HMnCl3 [P-1, #2], two-dimensional (2D) nanosheet, 1-layer-thick film; SOGGA (remark: not the ground state); net magnetic moment: 1.0 μB/atom
hexagonal CuFe<sub>3</sub>Sc<sub>2</sub> [P6<sub>3</sub>/mmc, No. 194], (10-10) slab, d<sub>slab</sub> = 8.3 Å; GGA-PBEsol; net magnetic moment: 0.8 μB/atom
Al<sub>3</sub>Cr, (0001) film, film thickness ~9 Å; GGA-PBEsol; net magnetic moment: 0.4 μB/atom
monoclinic ordered MnSi<sub>0.5</sub>Ge<sub>0.5</sub> [P2<sub>1</sub>, No. 4]; HSE; net magnetic moment: 1.2 μB/atom; vs expt.: MnSi0.5Ge0.5 (alloy, B20 cubic chiral, P213): saturation moment per atom 0.5 μB (high-field magnetization)